DFT results

| Crystal | Space group | Case | Functional | Remark | Result | experiment |
|---|---|---|---|---|---|---|
| 2H-SnS2 | - | - | HSE06+D3 | - | computed smallest direct gap 2.834 eV | smallest direct gap = 2.88 eV (CdI2 type (C6), direct transition, optical absorption) |
| Mg5InGa | No. 123 | - | HSE06 hybrid DFT | doubtful: the k-mesh, or the interpolation on it, may be too coarse | density of states within about 0.2 eV of the Fermi level 0.273 states/eV per atom | - |
| MgHfPtZn | No. 216 | - | BEEF-vdW | - | lowest optical phonon at the zone centre (negative if imaginary) 93.42 cm⁻¹ | - |
| Li2CdI4 | No. 111 | - | r2SCAN meta-GGA | - | lattice constant a 6.449 Å; lattice constant c 6.264 Å; density 4.040 g/cm³; mean distance to the nearest neighbour 2.782 Å; shortest distance from I to its first shell of neighbours 2.775 Å; longest distance from I to its first shell of neighbours 2.819 Å | - |
| InMnGaF6 | P312 | -1.5% biaxial strain in the (0001) plane | r2SCAN meta-GGA | - | largest spin moment on one atom 4.423 μB; energy relative to the unstrained cell 2.071 meV/atom; mean in-plane stress, positive in tension -1.337 GPa | - |
| LuMgNO | P4/mmm | +3% biaxial strain in the (110) plane, other dimensions held | rSCAN | - | energy relative to the unstrained cell 26.12 meV/atom; mean in-plane stress, positive in tension 11.24 GPa | - |
| D022 VPt3 | No. 139 | +3% biaxial strain in the (100) plane | DFT (PBEsol) | without LO-TO splitting | top optical phonon 180 cm-1 | - |
| Ba2CuO2F | No. 166 | - | vdW-DF-cx | - | bulk modulus 47 GPa | - |
| TiOsIrAl | No. 216 | - | r2SCAN meta-GGA | without LO-TO splitting | top optical phonon 335 cm-1 | - |
| InGa3N4 | No. 38 | +2% biaxial strain in the (001) plane, other dimensions held | HSE06 hybrid DFT | - | computed band gap 1.76 eV | In0.25Ga0.75N (alloy, wurtzite, P63mc): band gap = 2.71 eV (film, spectroscopic ellipsometry) |
| BaAl2Te4 | No. 97 | - | r2SCAN meta-GGA | - | computed band gap 2.02 eV | - |
| MgGe2 | No. 166 | - | DFT-LDA | - | density of states within about 0.2 eV of the Fermi level 0.260 states/eV per atom; mean Fermi velocity 8.066 10⁵ m/s | - |